Computed values

formula & symmetry & case & functional & calculated energy band gap [eV] & measured \\
\hline
LiRhAl$_{2}$ & No. 225 & same cell size and shape as LiRhGa$_{2}$ & LDA (VWN) & 0.00 & - \\
MgZnO2 & P-4m2 & +2% biaxial strain in the (100) plane & DFT-PBEsol & 1.76 & MgZnO2 (alloy, P63mc): band gap = 4.5 eV (film) \\